r2SCAN+U predicts that CrV4O6 (P1, no. 1) has a computed band gap of 0.5 eV.
rev-vdW-DF2 predicts that NaSn2As2 (R-3m, no. 166) has a computed band gap of 0.0 eV. Experimentally, it has a band gap of 0 eV (a metal, no gap).
r2SCAN+U predicts that Li2Ni3RuO8 (P1) has a computed band gap of 0.3 eV.
r²SCAN gives LiC2N3 (Cmc21, no. 36) a computed band gap of 5.1 eV.
r²SCAN predicts that Sr3Co2O8 (R-3m, no. 166) has a computed band gap of 0.9 eV.
G0W0 with spin-orbit coupling predicts that Sr2HgF6 (Immm) has a computed band gap of 6.2 eV.
HSE gives Au2O(BO3) (C2/m, no. 12) a computed band gap of 2.4 eV.
HSE predicts that Sr3BeSiP4 (C2, no. 5) has a computed band gap of 1.8 eV.
HSE predicts that K2Zn3SiAs4 (C222, no. 21) has a computed band gap of 1.0 eV.
r2SCAN+U predicts that Ac2NiPdO6 (R-3, no. 148) has a computed band gap of 1.6 eV.
DD-r2SCANH with spin-orbit coupling gives Ba2CdO3 (Cmcm, no. 63) a computed band gap of 4.7 eV.
r²SCAN gives BaAgP7 (P21, no. 4) a computed band gap of 1.8 eV.
r²SCAN gives NaMgN (P4/nmm) a computed band gap of 1.4 eV.
HSE gives InAlTe3 (Cc, no. 9) a computed band gap of 1.7 eV.
r²SCAN predicts that Ni9Sn (P-3m1, no. 164) has a computed band gap of 0.0 eV.
r²SCAN predicts that Mg3Hf4Al6 (P6/mmm, no. 191) has a computed band gap of 0.0 eV.
DD-RSH-CAM predicts that Li2BeH4 (P21/c, no. 14) has a computed band gap of 7.2 eV.
HSE gives Ag2TeI6 (C2, no. 5) a computed band gap of 1.7 eV.
HSE predicts that Pb2LuSbO6 (R3, no. 146) has a computed band gap of 4.1 eV.
HSE predicts that Hg3AsSe4Cl (P63mc) has a computed band gap of 1.9 eV.
GGA-PBE predicts that Ba2TaO3N (Cmcm, no. 63) (ISPIN = 1) has a computed band gap of 1.1 eV.
HSE predicts that Rb3NaW2O8 (P-3m1) has a computed band gap of 6.4 eV.
evGW0 predicts that berlinite (AlPO4) (P3121) has a computed band gap of 10.1 eV. In the lab, AlPO4 (phase not stated) shows an optical gap of 8.1 eV.
r2SCAN+rVV10 predicts that Na3RhTe6 (R-3c, no. 167) has a computed band gap of 0.4 eV.
r²SCAN predicts that ZnAc2O2Br4 (P-4m2, no. 115) has a computed band gap of 3.2 eV.
r2SCAN+rVV10 gives Ta4MoCN4 (Amm2) a computed band gap of 0.0 eV.
GW (G0W0@r2SCAN) predicts that Ba2ZnWO6 (Fm-3m) (start: r²SCAN) has a computed band gap of 4.8 eV.
DD-RSH-CAM with spin-orbit coupling gives SrCa2F6 (Immm) a computed band gap of 13.2 eV.
HSE06 with spin-orbit coupling gives LiScCuGa (F-43m, no. 216) a computed band gap of 0.1 eV.
r2SCAN+U predicts that Na5Tl3Fe2O10 (C2/m, no. 12) has a computed band gap of 1.3 eV.
HSE predicts that Rb4K2Xe3Te3 (I4/mmm, no. 139) has a computed band gap of 3.0 eV.
r2SCANh gives Sr2InTaO6 (I4/m, no. 87) a computed band gap of 5.8 eV. As measured, Sr2InTaO6 (P21/c) has a band gap of 3.84 eV (powder, diffuse reflectance).